Computed values

## Gd4KH3Br8 (space group No. 187)
r2SCAN results
theoretical band gap Eg: 0.22 eV

## LiMg2BiTe (space group R3m)
HSE06 results
theoretical band gap Eg: 1.55 eV

## MoTiZn2N4 (space group No. 164)
r2SCAN results
theoretical band gap Eg: 0.00 eV

## Mn3CdS4 (space group No. 156)
r²SCANh results
theoretical band gap Eg: 3.06 eV

## Ga2Cr2C (space group No. 194)
r2SCAN results
theoretical band gap Eg: 0.00 eV

## NiSHBr (space group No. 31)
HSE06 results
theoretical band gap Eg: 2.51 eV

## Cr2SiOSe4 (space group No. 51)
r²SCAN+rVV10 results
theoretical band gap Eg: 0.00 eV

## TaCsSe3 (space group No. 194)
HSEsol results
theoretical band gap Eg: 0.00 eV

## cubic LaAlO3 (space group Pm-3m)
HSE06 results
theoretical band gap Eg: 4.86 eV
observed: LaAlO3 (perovskite): band gap 5.6 eV (d-state bandgap)

## GeSi2O2 (space group No. 3)
r2SCAN results
theoretical band gap Eg: 0.59 eV

## AuPdGd2Se5 (space group No. 11)
r²SCAN+rVV10 results
theoretical band gap Eg: 0.00 eV

## MoLa2O6 (space group No. 68)
HSE06 results
theoretical band gap Eg: 4.00 eV
observed: MoLa2O6 (I-42m): band gap 3.65 eV (powder, absorption edge from reflection spectrum)

## MgNb (space group Cmme)
r2SCAN results
theoretical band gap Eg: 0.00 eV

## Nb2MgN4 (space group No. 46)
r²SCAN+rVV10 results
theoretical band gap Eg: 1.57 eV

## Sc4MgPbRb6S12 (space group No. 2)
HSE06 results
theoretical band gap Eg: 1.38 eV

## lithia (space group No. 70)
HSE06 results
theoretical band gap Eg: 5.49 eV
observed: Li2O (Fm-3m): band gap 8.0 eV (single crystal)

## VTi2O6 (space group No. 46)
r²SCAN+U results
theoretical band gap Eg: 1.12 eV

## SrCaFeP2O8 (space group No. 2)
r²SCAN+U results
theoretical band gap Eg: 3.31 eV

## Ni2CoV3Si3 (space group No. 38)
r2SCAN results
theoretical band gap Eg: 0.00 eV

## Ge5Se4S (space group No. 12)
r²SCAN+rVV10 results
theoretical band gap Eg: 0.13 eV

## Rb3SbTe4 (space group R3c)
G0W0 with spin-orbit coupling results
theoretical band gap Eg: 1.78 eV

## TiRhScO6 (space group No. 149)
r²SCAN+U results
remark: without spin-orbit coupling
theoretical band gap Eg: 0.08 eV

## RhSc3Mn2Na4O10 (space group No. 156)
HSE06 results
theoretical band gap Eg: 2.60 eV

## ScLaSr2O5 (space group No. 5)
r2SCAN results
theoretical band gap Eg: 3.97 eV

## Mn3CdSe4 (space group No. 51)
HSE06 results
theoretical band gap Eg: 2.07 eV

## ZnMg3Sr2P4 (space group No. 6)
LAK results
theoretical band gap Eg: 1.91 eV

## K2Ba4Fe4Sn3O17 (space group R32)
HSE06 results
theoretical band gap Eg: 2.56 eV

## (C4H4N2)(As4O6)2 (space group C2/m)
HSE06+D3 results
theoretical band gap Eg: 4.28 eV

## MoV3Ba2O4F17 (space group No. 1), start: r²SCAN
GW (G₀W₀@r²SCAN) results
theoretical band gap Eg: 7.50 eV

## ZnNiP2 (space group No. 164)
HSE06 results
theoretical band gap Eg: 0.00 eV

## aluminium telluride (space group No. 12), no spin
r²SCAN+rVV10 results
theoretical band gap Eg: 1.43 eV
observed: Al2Te3 (phase not stated): band gap 2.4 eV

## NaTiHg (space group P-1)
r2SCAN results
theoretical band gap Eg: 0.00 eV